{"formula": "TbTi2Ga4", "sg": "I4/mmm", "case": "(101) surface, 12.6 Å film", "xc": "DFT-PBEsol", "theoretical band gap [eV]": 0.0}
{"formula": "BaAg2GeS4", "sg": "I222", "case": "(010) surface, 10.3 Å film", "xc": "DFT-PBEsol", "ionization potential [eV]": 5.1}
{"formula": "La4RuIr", "sg": "No. 65", "case": "(010) facet, 14.2 Å film", "xc": "DFT-PBEsol", "work function [eV]": 2.8}
{"formula": "LaFAt2", "sg": "No. 160", "case": "Te at the At position (site 1 of 2), 1 in 14", "xc": "SOGGA", "remark": "doubtful: it includes the strain energy of another functional's geometry", "substitution energy [eV]": 1.9}
{"formula": "TaIr", "sg": "No. 51", "case": "W at the Ir position (site 1 of 2), 8.33% W", "xc": "DFT-PBEsol", "density of states within about 0.4 eV of the Fermi level [states/eV per atom]": 0.778}
{"formula": "BaMg", "sg": "No. 51", "xc": "DFT-PBEsol", "elastic Debye temperature [K]": 168.9}
{"formula": "MgHg3O2S2", "sg": "No. 5", "xc": "DFT-HSE06", "hole mass (harmonic mean over directions) [m_e]": 0.257, "energy of mixing from Hg2OS and Mg2OS in the I-42d structure [meV/atom]": -11.97}
{"formula": "Sr2OsH6", "sg": "Fm-3m", "case": "(110) surface, 10.7 Å film", "xc": "DFT-r2SCAN", "ionization potential [eV]": 3.8}
{"formula": "B19 WIr", "sg": "Pmma", "xc": "DFT-r2SCAN", "volume [Å³/atom]": 15, "measured": "volume = 14.78 Å³/atom (diffraction)"}
{"formula": "ScTe", "sg": "No. 129", "case": "(110) facet, 11.3 Å film", "xc": "DFT-PBEsol", "work function [eV]": 3.5}
{"formula": "NbWPd2Si2", "sg": "No. 11", "xc": "DFT-HSE06", "remark": "doubtful: it includes the strain energy of another functional's geometry", "formation energy [eV/atom]": -0.6}
{"formula": "Ca8Pt5Au", "sg": "No. 82", "case": "Cd at the Ca position (3-fold site), 1 in 16", "xc": "r2SCAN+SOC", "density of states within about 0.4 eV of the Fermi level [states/eV per atom]": 0.404}
{"formula": "In3Ga5P8", "sg": "No. 8", "case": "neutral Ga interstitial, 48-atom cell", "xc": "DFT-r2SCAN", "largest shift of a host atom [Å]": 0.142}
{"formula": "MgYPd5P2", "sg": "No. 123", "case": "neutral O in an interstitial position, 36-atom cell, from the pure elements", "xc": "DFT-r2SCAN", "formation energy [eV]": -0.5}
{"formula": "Sc2SbBi", "sg": "No. 194", "xc": "N12", "remark": "doubtful", "density of states within about 0.4 eV of the Fermi level [states/eV per atom]": 0.336}
{"formula": "Cu2InSe2S", "sg": "No. 9", "case": "(010) facet, 17.6 Å film", "xc": "r2SCAN+SOC", "work function [eV]": 5.6}
{"formula": "Rb3GaF6", "sg": "No. 2", "case": "Cd at the Ga position, 1 in 4", "xc": "WC", "net spin moment of the cell [μB]": 1, "largest spin moment on one atom [μB]": 0.180}
{"formula": "Co7Ni2", "sg": "P-31m", "case": "(10-10) surface, 11.0 Å film", "xc": "PET-OMat-S (machine-learned potential)", "surface energy [J/m2]": 2.5}
{"formula": "CsGaBr4", "sg": "Pnma", "case": "(100) surface, 6.1 Å film", "xc": "DFT-PBEsol", "theoretical band gap [eV]": 3.8}
{"formula": "TiV2N", "sg": "No. 129", "case": "neutral vacancy on the N sublattice, 32-atom cell", "xc": "DFT-r2SCAN", "density of states within about 0.4 eV of the Fermi level [states/eV per atom]": 0.863}
{"formula": "ZrNi2Sn", "sg": "Fm-3m", "case": "(110) surface, 4.4 Å film", "xc": "DFT-PBEsol", "work function [eV]": 4.1}
{"formula": "CsPb2F5", "sg": "I4/mmm", "case": "(100) surface, 11.8 Å film", "xc": "DFT-PBEsol", "remark": "doubtful: the cell's symmetry or starting geometry may have kept it from a lower structure", "electron affinity [eV]": 1.7}
{"formula": "V7Rh", "sg": "No. 139", "case": "(100) facet, 10.4 Å film", "xc": "rMS-RPBEl", "remark": "doubtful: it includes the strain energy of another functional's geometry", "surface energy [J/m2]": 2.8}
{"formula": "YScCu2", "sg": "P4/mmm", "case": "(110) surface, 4.7 Å film", "xc": "DFT-HSE06", "remark": "doubtful", "density of states within about 0.2 eV of the Fermi level [states/eV per atom]": 0.737}